Computed values

GGA-PBEsol gives Y₂PCl₃ (P4/mmm) a ΔEf of -1.80 eV/atom.

r²SCAN predicts that Ti2CSi (Pmm2) (remark: doubtful: it includes the strain energy of another functional's geometry) has a ΔEf of -0.37 eV/atom.

GGA-PBEsol gives Ge₂Bi₂SeTe₄ (Cm) a ΔEf of -0.11 eV/atom.

GGA-PBE gives GaBP₂ (P4̄m2) (-2% biaxial strain in the (001) plane) (remark: doubtful: so small a gap may close between the k-points) a theoretical energy band gap of 0.07 eV.

GGA-PBEsol gives PbCl₂ (Fm3̄m) (-3% uniaxial strain along [110]) a V/N of 27.5 Å3/atom. Experimentally, unstrained PbCl2 (Pnma) has a volume of 25.91 Å³/atom (diffraction).

GGA-PBE predicts that L10 NiFe (P4/mmm) (started as Cmmm) has a ΔEf of -0.06 eV/atom.

HSE gives LaGeAlTiO6 (F-43m) a theoretical energy band gap of 4.08 eV.

PET-MAD-S 1.6 (machine-learned potential) gives LuIn₂Al (P4/mmm) an arithmetic mean of the Voigt and Reuss shear moduli of 35.36 GPa, a Young's modulus (Voigt–Reuss–Hill average) of 89.78 GPa, an elastic stiffness c11 of 105.1 GPa, an elastic stiffness c12 of 47.66 GPa, an elastic stiffness c13 of 43.85 GPa and an elastic stiffness c33 of 103.5 GPa.

DFT-LDA predicts that TaNbC₂ (Imm2) has an electronic density of states near the Fermi level (within about 0.4 eV) of 0.742 states/eV per atom.

GGA-PBEsol gives CaF2-type CoSi₂ a density ρ of 5.097 g cm⁻³, a mean NN distance of 2.301 Å, an a-axis length of 5.313 Å and an average of the 8 shortest interatomic distances from the Co site of 2.301 Å. Experiment gives it a density of 4.94 g/cm³ (cubic, theoretical density) and a = 5.356 Å (CaF2 structure, 298 K).

CHGNet 0.3.0 (machine-learned potential) gives Na2MnO3 (C2/m) (remark: not the ground state) a V/N of 10.9 Å3/atom.

AM05 gives HfZr₃O₈ (P4̄m2) (-4.5% biaxial strain in the (001) plane) (remark: doubtful) a directional harmonic mean hole mass ⟨1/mh*⟩⁻¹ of 1.157 m₀.